First-principles data

With LDA, we obtain for Co6RuNi (Pmm2, #25) a net moment of 1.17 μB per atom.
With PBEsol, we obtain for Mg8TiSi3O16 (Pm, #6) a mean electron mass of 0.61 electron masses.
Experiment gives unstrained GaSeBr7 (Pc) a volume of 33.69 Å³/atom (208 K, diffraction). With rev-vdW-DF2, we obtain for GaSeBr7 (Pc, #7) (under uniaxial strain of +2% in the [100] direction) a volume of 33.5 Å³ per atom.
With GFN1-xTB (tight binding), we obtain for Mo2W2S7Te (P3m1, #156) a theoretical smallest direct gap of 1.356 eV.